First-principles data

Al2B4SbPAs4 (Cm, monoclinic) was studied in PBEsol (remark: doubtful: the gap is so narrow that the bands may be crossed or inverted), where its computed smallest direct gap equals 0.154 eV.
Within r²SCAN, CaPbAg4Ge2S8 (P222, orthorhombic) is found to have a computed smallest direct gap of 0.852 eV.
Within PBE0-1/3, C28H10F8Se4 (P21/c, monoclinic) (with the lattice vectors of C28H10F8S4) is found to have a computed smallest direct gap of 3.247 eV.
C7H6FN3O4S2 (P1) (-1.2% biaxial strain in the (001) plane) was studied in optB88-vdW, where its computed smallest direct gap equals 3.571 eV.
Within HSE06, monoclinic Ga2Se3 (+2% uniaxial deformation along [001]) is found to have a computed smallest direct gap of 2.101 eV. Experiment gives unstrained Ga2Se3 (β, Cc) a band gap of 1.98 eV (300 K, electrical).
In3GaAl2P6 (C222, orthorhombic) was studied in GW (G0W0@HSE06), where its computed smallest direct gap equals 2.452 eV.
Within PBEsol, Li4Ba2SrCaP4 (C2/m, monoclinic) (+1.5% axial strain along [100] at fixed cross-section) is found to have a computed smallest direct gap of 0.872 eV.
Within r2SCAN+rVV10, Si6H12N3OP (R3m, rhombohedral) is found to have a computed smallest direct gap of 2.833 eV.
Within evGW0@r2SCAN, vacancy-ordered double perovskite Cs2PtCl6 (Fm-3m, cubic) (+1.6% uniaxial deformation along [110]) is found to have a computed smallest direct gap of 5.050 eV. When unstrained Cs2PtCl6 (Fm-3m) is measured, the optical gap is 2.16 eV (powder).
RbBaCl3 (R-3, rhombohedral) was studied in DD-r2SCANH, where its computed smallest direct gap equals 8.678 eV.
C2Cl4N3Sb (Cmcm, orthorhombic) was studied in HSE06+D3(BJ), where its computed smallest direct gap equals 2.662 eV.
Within HSE12, Zr27O49 (P3m1, trigonal) (-0.8% biaxial strain parallel to (11-20)) is found to have a computed smallest direct gap of 1.046 eV.